DFT results

Calculations on AlSc2N3 in P-3m1, no. 164 with r²SCAN yield a calculated minimum direct energy gap of 2.303 eV.
With r²SCAN, we obtain for rutile GeO2 ((001) plane strained biaxially by +1.5%, remaining dimensions unchanged) a calculated minimum direct energy gap of 1.977 eV. When unstrained GeO2 (rutile, P42/mnm) is measured, the band gap is 4.6 eV (single crystal, spectroscopic ellipsometry).
With revTPSS, we obtain for B2NP in P3m1 (remark: doubtful: the gap is so narrow that the bands may be crossed or inverted) a calculated minimum direct energy gap of 0.846 eV.
Calculations on Al3SbAs2 in I-4m2, no. 119 with PBEsol yield a calculated minimum direct energy gap of 1.104 eV.
With PBEsol, we obtain for layered perovskite TiSr2O4 (-3% biaxial strain parallel to (001)) a calculated minimum direct energy gap of 2.258 eV.
Calculations on SrK2C2O6 in R-3m, no. 166 with r2SCAN+D3(BJ) yield a calculated minimum direct energy gap of 4.530 eV.
Calculations on Al2InP2As in I-4m2, no. 119 (+1.5% biaxial strain parallel to (001)) with HSE06@PBE yield a calculated minimum direct energy gap of 2.442 eV.
Calculations on LiF (P = 10 GPa) with GW (G0W0 from PBE) yield a calculated minimum direct energy gap of 14.73 eV. Measurements on LiF (Fm-3m) at ambient pressure find a band gap of 14.2 eV.
Calculations on GaP (-0.5% biaxial strain parallel to (001)) with GW (G0W0 from PBEsol) yield a calculated minimum direct energy gap of 2.776 eV. In the lab, unstrained GaP (zincblende, F-43m) shows a smallest direct gap of 2.78 eV (300 K).
With r2SCAN+D3(BJ), we obtain for ZnBeSTe in R3m, no. 160 a calculated minimum direct energy gap of 1.425 eV.
With GW (G0W0 from PBE), we obtain for rock-salt CsCl in Fm-3m a calculated minimum direct energy gap of 7.689 eV. When CsCl (Pm-3m) is measured, the band gap is 8.3 eV.
Calculations on B3 AlP (P = 3 GPa) with r2SCAN+D3(BJ) yield a calculated minimum direct energy gap of 4.117 eV. As measured, AlP (zincblende, F-43m) at ambient pressure has a smallest direct gap of 3.63 eV (at zone centre, extrapolated to 0 K).
With HSE06@PBE, we obtain for CaSeO4 in I41/a (on the lattice of CaMoO4) a calculated minimum direct energy gap of 5.402 eV.
Calculations on AlB2N2P in I-4m2 (-1.2% biaxial strain in the (001) plane) with HSE06@PBE yield a calculated minimum direct energy gap of 2.122 eV.
With r2SCAN+D4, we obtain for AlGa2BN4 in P-42m, no. 111 a calculated minimum direct energy gap of 3.372 eV.
Calculations on ZnAl2S4 in Fd-3m with HSE06@PBE yield a calculated minimum direct energy gap of 3.443 eV.
With GW (G0W0 from PBEsol), we obtain for LaOCl in P4/nmm (at 4.5 GPa) a calculated minimum direct energy gap of 6.241 eV.
Calculations on ceria (CeO2) in Fm-3m with r²SCAN yield a calculated minimum direct energy gap of 2.257 eV. Experiment gives CeO2 (Fm-3m) a smallest direct gap of 3.37 eV (fluorite, powder, diffuse reflectance).
With PBE0@PBE, we obtain for rock-salt SrTe in Fm-3m (+1.2% biaxial strain in the (110) plane) a calculated minimum direct energy gap of 3.870 eV. In experiments on unstrained SrTe (Fm-3m), the smallest direct gap is 3.6 eV (optical spectroscopy).
With PBEsol, we obtain for diamond (C) (+1.6% strain applied along the [001] axis) a calculated minimum direct energy gap of 5.370 eV. Experiment gives unstrained C (diamond, Fd-3m) a smallest direct gap of 7.4 eV (298 K).
With PBEsol, we obtain for AlInN2 in R-3m a calculated minimum direct energy gap of 1.675 eV. When Al0.5In0.5N (alloy, wurtzite, P63mc) is measured, the optical gap is 2.56 eV (film, sputtered on sapphire, degenerate n-type 10^20-10^21 cm-3, Burstein-Moss shifted).
Calculations on cubic BN ((001) plane strained biaxially by +3%, remaining dimensions unchanged) with PBEsol yield a calculated minimum direct energy gap of 8.264 eV. Experiment gives BN (hexagonal (layered), P63/mmc) a smallest direct gap of 6.42 eV (film, 300 K, photocurrent excitation spectroscopy).
Calculations on zinc-blende BP in F-43m (-2.4% biaxial strain in the (001) plane) with PBEsol yield a calculated minimum direct energy gap of 3.261 eV. When BP (F-43m) is measured, the smallest direct gap is 4.25 eV (film, photo- and electroreflectance).
With GW (G0W0 from PBE), we obtain for AlScYN3 in P3m1, no. 156 ((0001) plane strained biaxially by -3%, remaining dimensions unchanged) a calculated minimum direct energy gap of 2.075 eV.
With HSE06@PBE, we obtain for Mg2CaSb2 in P-3m1, no. 164 (P = 3 GPa) a calculated minimum direct energy gap of 2.032 eV.
Calculations on ordered Mg0.5Zn0.5O in P-6m2, no. 187 ((0001) plane strained biaxially by -3%, remaining dimensions unchanged) with HSE06@PBE yield a calculated minimum direct energy gap of 4.081 eV. Measurements on Mg0.5Zn0.5O (alloy, P63mc) find a band gap of 4.5 eV (film).
With PBE+D3(BJ), we obtain for Cu2O in Pn-3m, no. 224 (+1.5% [001] uniaxial strain, lateral dimensions fixed) a calculated minimum direct energy gap of 0.389 eV. Experiment gives unstrained Cu2O (Pn-3m) a band gap of 2.02 eV.
Calculations on antifluorite Rb2S with HSE06 yield a calculated minimum direct energy gap of 3.457 eV.
Calculations on zincblende CuBr with LDA yield a calculated minimum direct energy gap of 0.312 eV. In experiments on it, the band gap is 2.91 eV (γ, 298 K, direct).
With PBEsol+D3(BJ), we obtain for ZnSe (P = 0.5 GPa) a calculated minimum direct energy gap of 1.313 eV. In experiments on ZnSe (F-43m), the band gap is 2.7 eV (p-type).
Calculations on AlAgS2 in P3m1, no. 156 (+1.5% strain applied along the [0001] axis) with HSE06@PBE yield a calculated minimum direct energy gap of 2.802 eV. Experimentally, unstrained AlAgS2 (chalcopyrite, I-42d) has a band gap of 3.13 eV.
With GW (G0W0 from PBE), we obtain for FeVSb in F-43m, no. 216 (P = 4 GPa) a calculated minimum direct energy gap of 1.010 eV.